DFT results

| crystal | space group | case | functional | remark | result | experiment |
|---|---|---|---|---|---|---|
| Zn2NCl | R3m | sheet, 1 layer | optB88-vdW | - | theoretical band gap 0.50 eV | bulk Zn2NCl (Pna21): band gap 3.21 eV |
| MnAlGe | - | (001)-oriented film, thickness ≈ 12 Å, Mg substituted for the outermost Al | PBEsol | - | work function 3.68 eV | - |
| InScN₂ (11-20) | P3m1 | d_slab = 3.5 Å | PBEsol | - | electron affinity 2.97 eV | - |
| Cd₂In₂AlGaO₈ | R3m | - | PBEsol | - | elastic constant C44 24.39 GPa; highest zone-centre vibration of the computed cell 719.6 cm⁻¹ | - |
| B2 RuAl | Pm-3m | (110) surface, 10.5 Å film | WC | - | density of states within about 0.2 eV of the Fermi level 0.967 states/eV per atom | - |
| SnBiSbTe₄ | R3m | two-dimensional (2D) nanosheet, 1 monolayer | SCAN | - | ionization energy 5.09 eV | - |
| Li₃PSe₄ | I-42m | - | LDA | - | density 3.564 g/cm³; mean distance to the nearest neighbour 2.316 Å; lattice constant a 5.843 Å; lattice constant c 10.03 Å; mean distance from Se to its nearest neighbour 2.205 Å | - |
| Cu₂ClBr (010) | Pmc2₁ | d_slab = 19.9 Å | PBEsol | - | electron affinity 4.25 eV | - |
| NaGaSSe | P3m1 | - | PBE | - | volume 20.7 Å³ per atom | - |
| Al₆N₃As₂P | P31m | - | PBEsol | - | formation energy -0.56 eV per atom | - |
| Al₄GeO₈ | C2/m | - | r2SCAN | - | volume 9.9 Å³ per atom | - |
| CdHgTe2 | P3m1 | (11-20) surface, 4.6 Å film | r2SCAN | - | theoretical band gap 2.22 eV | - |
| zinc-blende GaN | F-43m | - | SevenNet-l3i5 (machine-learned potential) | - | formation energy -0.51 eV per atom | GaN (P63mc): formation enthalpy -130 kJ/mol (a quantity whose measured values have been debated) |
| WMo₂Si₆ (001) | C222 | d_slab = 13.1 Å | LDA | - | mean distance to the nearest neighbour 2.496 Å; distance between the film's outermost nuclei 11.00 Å; shortest distance between two atoms 2.419 Å | - |
| rock-salt HfN | Fm-3m | - | PBE | - | bulk modulus 265 GPa | bulk modulus 260 GPa |
| CdI2-type GeI₂ | P-3m1 | two-dimensional (2D) nanosheet, 4-layer | LDA | - | ionization energy 5.75 eV | - |
| BiSbTe₃ | R3m | two-dimensional (2D) nanosheet, 1 monolayer | SevenNet-0+D3(BJ) (machine-learned potential) | - | cleavage energy 0.43 J/m² | - |
| In₃PSb₂ | I-4m2 | - | PET-OMAD-S (machine-learned potential) | - | formation energy -0.08 eV per atom | - |
| InGaS₃ | R3c | neutral In monovacancy (V_In), 30-atom cell, chemical potentials of the pure elements | r2SCAN | doubtful: it includes the strain energy of another functional's geometry | formation energy 5.69 eV | - |
| GaAlO₃ | R-3 | Co-for-Ga substitution (Co_Ga), 1 of 8 replaced | PBE+U | - | net spin moment of the cell 3.999 μB; largest spin moment on one atom 3.080 μB | - |
| FeCoNi2 | Pmm2 | - | r2SCAN | - | theoretical band gap 0.00 eV | - |
| Ga4Te3Se | P3m1 | Sb substituting for Te (site 2 of 3), 1 in 12 | r2SCAN+D3(BJ) | doubtful | substitution energy 1.26 eV | - |
| Au₄Ag (001) | Immm | d_slab = 7.4 Å | r2SCAN+D3(BJ) | - | work function 5.01 eV | - |
| AgCu₂Sn (001) | Cmcm | d_slab = 6.6 Å | MACE-MPA-0 (machine-learned potential) | - | surface energy 0.72 J/m² | - |